Simulation summary

Nb<sub>2</sub>MnIr<sub>3</sub> (Cmmm, no. 65), parallel spins / PBEsol / lattice constant a 3.872 Å / b-axis length 11.81 Å / lattice parameter c 3.815 Å / density 15.56 g/cm^3 / average nearest-neighbour interatomic distance 2.668 Å
CaPdBN (P4/nmm, no. 129), biaxial ε<sub>∥</sub> = +1%, (110) plane / SevenNet-l3i5 (machine-learned potential) / energy relative to the unstrained structure 1.829 meV per atom / ⟨σ<sub>∥</sub>⟩ (tension positive) 2.085 GPa
In3Ga3PAs5 (R3) / MACE-MPA-0 (machine-learned potential) / ΔH<sub>f</sub> -0.3 eV atom⁻¹
Ca<sub>2</sub>ScFe<sub>3</sub>O<sub>8</sub> (Cm, no. 8) / PBEsol / net magnetization 0.8 Bohr magnetons per atom
Y2ZnSnO6 (C2/m), at 5 GPa / r²SCAN / mean atomic volume 12 Å³/atom
CdZnSeTe (R3m, no. 160) / PBEsol+D3(BJ) / calculated band-gap energy 0.0 eV
Sr<sub>3</sub>Cu<sub>2</sub>Fe<sub>2</sub>O<sub>5</sub>S<sub>2</sub> (I4/mmm, no. 139), (001) biaxial strain, ε<sub>∥</sub> = +2%, ε<sub>⊥</sub> = 0 / PBEsol / density of states within about 0.4 eV of the Fermi energy 0.342 states/eV per atom / spin polarization near E<sub>F</sub> -23.35 % / largest on-site spin moment 3.186 μB / energy relative to the unstrained structure 8.414 meV per atom / ⟨σ<sub>∥</sub>⟩ (tension positive) 4.989 GPa
anatase titanium dioxide / GFN1-xTB (tight binding) / isotropic shear modulus μ (Hill approximation) 41.18 GPa / Young's modulus (Voigt–Reuss–Hill average) 111.4 GPa / ΔE relative to Pbcn 108.7 meV per atom / Poisson's ratio (Voigt–Reuss–Hill average) 0.353 / speed of sound (longitudinal, polycrystalline) 6.454 km/s; vs experimental value: TiO2 (P42/mnm): longitudinal speed of sound 9.26 km/s (Voigt-Reuss-Hill average of measured elastic constants); TiO2 (rutile, P42/mnm): shear modulus 115 GPa (isotropic average), Young's modulus 284.2 GPa (polycrystal, 298 K), Poisson's ratio 0.29
Ge5S6 (C2/m) / PBEsol / density 4.376 g/cm^3 / average nearest-neighbour interatomic distance 2.523 Å / lattice constant a 6.345 Å / b-axis length 11.00 Å / lattice parameter c 6.390 Å / conventional unit cell angle β 109.1 °
B8 magnesium telluride, +1% [1-100] uniaxial strain / SCAN0 / calculated direct band gap 3.785 eV / energy relative to the unstrained structure 0.505 meV per atom / σ (uniaxial, tension positive) 0.672 GPa; vs experimental value: unstrained MgTe (F-43m): band gap 3.5 eV (quoted in the Experimental column of Table 1)
MgSc2Ge2 (P4/mbm) / PET-MAD-S 1.6 (machine-learned potential) / elastic stiffness constant C<sub>44</sub> 69.93 GPa / Poisson's ratio (Voigt–Reuss–Hill average) 0.213 / speed of sound (longitudinal, polycrystalline) 5.974 km/s / v<sub>t</sub> (polycrystal) 3.609 km/s / Θ<sub>D</sub> (elastic) 443.0 K
Ge2TeS3 (C2), +1% uniaxial strain along [010] / AM05 / median energy of optical excitations 4.585 eV / energy relative to the unstrained structure 0.165 meV per atom / σ (uniaxial, tension positive) 0.231 GPa
Sc2PSe (Pmmn) / PBEsol+SOC / density of states within about 0.2 eV of the Fermi energy 0.342 states/eV per atom
PbCdSe<sub>2</sub> (P3m1, no. 156), at p = 6 GPa / HSE06 / calculated band-gap energy 1.1 eV
YSi<sub>3</sub> (I4/mmm, no. 139) / PBEsol / bulk modulus B<sub>0</sub> 98 GPa
zinc metastannate (I4/mcm, no. 140) / SevenNet-0 (machine-learned potential) / mean atomic volume 12 Å³/atom
TaNbWRu<sub>3</sub> (P4mm, no. 99) / LDA / density of states within about 0.2 eV of the Fermi energy 0.917 states/eV per atom
MgHg<sub>5</sub>Se<sub>6</sub> (R32, no. 155) / MGGAC / calculated band-gap energy 0.6 eV
ScNi<sub>2</sub>Pt<sub>2</sub>Au (Imm2, no. 44) / PBEsol+DMFT / largest long-lived d-shell local moment in the paramagnetic state 0.230 μB / largest instantaneous d-shell magnetic moment 1.033 μB / quasiparticle mass enhancement 1.575
HgCd3Se4 (R3m) / HSE06 / density 6.079 g/cm^3 / average nearest-neighbour interatomic distance 2.664 Å / lattice constant a 4.354 Å / lattice parameter c 42.61 Å / mean distance between the selenium site and the 4 closest atoms 2.665 Å
CePdAs<sub>2</sub> (P4/nmm, no. 129) / r²SCAN / bulk modulus B<sub>0</sub> 103 GPa
TiTaWCo (F-43m, no. 216) / HSE06 / bulk modulus B<sub>0</sub> 220 GPa
NbIr<sub>2</sub>Co (P4/mmm, no. 123) / rMS-RPBEl (remark: doubtful: it includes the strain energy of another functional's geometry) / ΔE relative to Cmcm 7.47 meV per atom
8H-silicon carbide, biaxial ε<sub>∥</sub> = -0.8%, (11-20) plane / CHGNet 0.3.0 (machine-learned potential) / mean atomic volume 10 Å³/atom; vs experimental value: unstrained SiC (8-layer polytype, P63mc): volume 10.34 Å³/atom (diffraction)
RbIr<sub>3</sub>O<sub>6</sub> (C2/m, no. 12) / PBEsol / density 7.696 g/cm^3 / average nearest-neighbour interatomic distance 2.115 Å / lattice constant a 5.442 Å / b-axis length 9.426 Å / lattice parameter c 6.630 Å / conventional unit cell angle β 105.9 °
SrPb<sub>2</sub>SnTe<sub>3</sub>S (Pm, no. 6), uniaxial ε_[100] = +2%, ε<sub>⊥</sub> = 0 / r²SCAN / calculated band-gap energy 1.0 eV
Ba3Sn2GeF18 (R32) / r²SCAN+rVV10 / calculated band-gap energy 6.4 eV
V<sub>4</sub>CoNi<sub>3</sub>Si<sub>4</sub> (Pmm2, no. 25) / PBEsol / bulk modulus B<sub>0</sub> 186 GPa
carbon dioxide (P4<sub>2</sub>/mnm, no. 136), P42/mnm symmetry prior to optimization / rVV10 / ΔE relative to R-3c -1.75 meV per atom
orthorhombic TiNiSi (Pnma), -2% uniaxial strain along [100] / r²SCAN / mean atomic volume 13 Å³/atom; vs experimental value: unstrained TiNiSi (Pnma): volume 13.19 Å³/atom (diffraction)
C<sub>6</sub>H<sub>4</sub>ClN<sub>3</sub> (P-1, no. 2), at p = 0.5 GPa / r²SCAN+D3(BJ) / lattice constant a 6.275 Å / b-axis length 6.897 Å / lattice parameter c 7.863 Å / density 1.809 g/cm^3 / average nearest-neighbour interatomic distance 1.219 Å / minimum first-shell distance around N 1.314 Å; vs experimental value: C6H4ClN3 (P-1): a = 6.376, b = 7.08, c = 7.992 Å (single crystal, 100 K, single-crystal diffraction, on the paper's own axes)
Co<sub>4</sub>Ge (C2/c, no. 15), spin-paired calculation / LDA / calculated band-gap energy 0.0 eV